Computed values

With HSE06@PBE, we obtain for BaHf₂O₅ [C2/m, #12] a calculated VBM–CBM gap of 5.32 eV. Calculations on Hg₂BiCl [R3m, #160] with PET-OMat-S (machine-learned potential) yield a V/N of 38.8 Å^3/atom. Calculations on CaRuN2 [R3m] (on the lattice of PbRuN2) with PBE yield a near-Fermi-level density of states (DOS, window half-width ≈ 0.2 eV) of 0.363 states/eV per atom and an average vF of 2.373 10⁵ m/s. Calculations on Si₃Ge₅ [Pm, #6] with PET-MAD-S 1.6 (machine-learned potential) yield a V/N of 21.8 Å^3/atom. With mBJ, we obtain for BeSnO₂ [I4̄2d, #122] an orientationally averaged effective hole mass (harmonic average) of 0.614 m_e. Calculations on RbTe₂Se₆ [R3̄m, #166] (at a pressure of 2 GPa) with rev-vdW-DF2 yield a near-Fermi-level density of states (DOS, window half-width ≈ 0.4 eV) of 0.588 states/eV per atom. With BLYP, we obtain for argentous fluoride [Fm3̄m, #225] (in the unit cell of NaF) (remark: doubtful) a near-Fermi-level density of states (DOS, window half-width ≈ 0.2 eV) of 0.182 states/eV per atom. With PBEsol, we obtain for Ni3Cu2Al5 [P4/mmm] (+1.5% uniaxial strain along [110]) a V/N of 12.3 Å^3/atom. With PBEsol, we obtain for LiMgAuSn [F4̄3m, #216] a near-Fermi-level density of states (DOS, window half-width ≈ 0.2 eV) of 0.177 states/eV per atom and an average vF of 7.865 10⁵ m/s. As measured, unstrained YNbO4 (C2/c) has a volume of 12.36 Å³/atom (diffraction). Calculations on yttrium orthoniobate [P2₁, #4] (+1.5% [001] uniaxial strain) with PBEsol yield a V/N of 11.9 Å^3/atom. With PBE+D3(BJ), we obtain for HfSSe [P3m1, #156] (-4.5% [0001] uniaxial strain) a total energy per atom referenced to zero strain of 8.232 meV atom⁻¹ and a uniaxial stress σ (positive in tension) of -2.721 GPa. Calculations on CaCNAs [R3m, #160] with vdW-DF-cx (remark: doubtful: it includes the strain energy of another functional's geometry) yield a ΔHf of -0.32 eV/atom. With PET-OMat-S (machine-learned potential), we obtain for α-Si3N4 [P31c] (-0.5% biaxial strain in the (0001) plane) a total energy per atom referenced to zero strain of 0.820 meV atom⁻¹ and a ⟨σ∥⟩ (tension positive) of -2.403 GPa. Calculations on CaRu₂HfO₆ [R32, #155] with MACE-MPA-0 (machine-learned potential) yield a ΔHf of -2.00 eV/atom. Calculations on YLu2ScO6 [R3] (-0.5% biaxial strain in the (11-20) plane) with PBEsol yield a me* of 0.51 m_e. Calculations on Fe₂PdMn [P3m1, #156] (-1% biaxial strain parallel to (0001)) with PBEsol (remark: not the ground state; doubtful) yield a cell length a of 2.535 angstrom, a c of 8.176 angstrom, a mass density of 9.965 g cm⁻³, a mean nearest-neighbour distance of 2.415 angstrom, a distance from manganese to the closest atom in its first coordination shell of 2.340 angstrom and a maximum distance from Mn to its first-shell neighbors of 2.628 angstrom. With PBE, we obtain for CdSnO₂ [P2₁/m, #11] (at a pressure of 2 GPa) a calculated direct band gap of 0.977 eV. Calculations on Nb₂TiVS₈ [Cm, #8] (+3% biaxial strain in (001), no Poisson relaxation) with PBEsol yield a mean nearest-neighbour distance of 2.335 angstrom, a distance from titanium to the closest atom in its first coordination shell of 2.276 angstrom and a maximum distance from Ti to its first-shell neighbors of 2.528 angstrom. Calculations on Pb₂ZrHfO₆ [Pmm2, #25] with SevenNet-0 (machine-learned potential) yield a lowest zone-center optical phonon frequency (negative if imaginary) of -51.65 1/cm. With PBEsol, we obtain for NaCdP [P6₃mc, #186] a mass density of 3.680 g cm⁻³, a mean nearest-neighbour distance of 2.634 angstrom, a cell length a of 4.324 angstrom, a c of 9.274 angstrom and an average nearest-neighbor distance at the 3-coordinate Cd site of 2.515 angstrom. With PET-OMat-S+D3(BJ) (machine-learned potential), we obtain for Sc₃Y₂Al₃N₈ [Cm, #8] (-1.6% biaxial strain parallel to (010)) a V/N of 11.0 Å^3/atom. Calculations on CuCr₂S₂Te₂ [Cm, #8] with r2SCAN yield a net magnetization of 0.76 μB/atom. Calculations on CoNi2Si6 [Immm] (at 10 GPa) with r2SCAN yield a cell length a of 3.713 angstrom, a unit-cell edge length b of 5.263 angstrom, a c of 11.13 angstrom, a mass density of 5.265 g cm⁻³, a mean nearest-neighbour distance of 2.264 angstrom and a distance from nickel to the closest atom in its first coordination shell of 2.279 angstrom. Calculations on InGa₅PAs₅ [P3m1, #156] with PBE yield a ΔHf of -0.32 eV/atom.